First-principles data

rhombohedral MnLiF3 in R-3, (11-20) plane strained biaxially by -0.5%
functional: DFT (r2SCAN)
c-axis lattice parameter: 13.81 Å
density ρ: 3.627 g/cm3
average nearest-neighbor distance: 1.989 Å
d_min(Li–first shell): 1.967 Å
largest Li–ligand distance in the first coordination shell: 2.136 Å
out-of-plane strain normal to (11-20): 0.518 %

orthorhombic Ta3ZrSi8 in Amm2
functional: SevenNet-l3i5 (machine-learned potential)
remark: without LO-TO splitting
highest optical phonon frequency at Γ: 384 cm⁻¹

cubic Lu2Si2O7 in Fd-3m
functional: MS2
calculated electronic band gap: 5.39 eV
lab value: Lu2Si2O7 (C2/m): optical gap = 7.15 eV (10 K, exciton peak in synchrotron VUV luminescence excitation)

molysite (FeCl3) in R-3
functional: DFT (r2SCAN)
net spin moment: 0.00 μB/atom

monoclinic BiSbS3 in Cm
functional: PBE+D3(BJ)
average distance from the S site to its first coordination shell: 2.809 Å

trigonal Ge2SbGaTe5 in P3m1, P3m1 ordered phase, 20% dissimilar pairs
functional: rev-vdW-DF2
density of states within about 0.4 eV of the Fermi energy: 0.345 states/eV per atom

simple cubic Bi in Pm-3m
functional: DFT (LDA)
cell volume per atom: 32.7 Å3/atom
lab value: Bi (R-3m): volume = 35.07 Å³/atom (78 K, diffraction)

NbTa2Si6 in C222
functional: rev-vdW-DF2
density of states within about 0.2 eV of the Fermi energy: 0.372 states/eV per atom

orthorhombic Zn7S6Se in Imm2
functional: DFT-PBEsol
hole eff. mass (directional harmonic avg.): 0.397 m0

MoCrO6, sheet, in-plane εxx = εyy = +1%
functional: DFT (r2SCAN)
remark: doubtful
E_vac − E_CBM: 7.83 eV

tetragonal TaScO4 in P-4m2
functional: r²SCAN+D3(BJ)
remark: doubtful
electron effective mass m*: 0.72 m0

tetragonal ordered Ga0.8Al0.2P in I-4
functional: DFT-PBEsol
cell volume per atom: 20.2 Å3/atom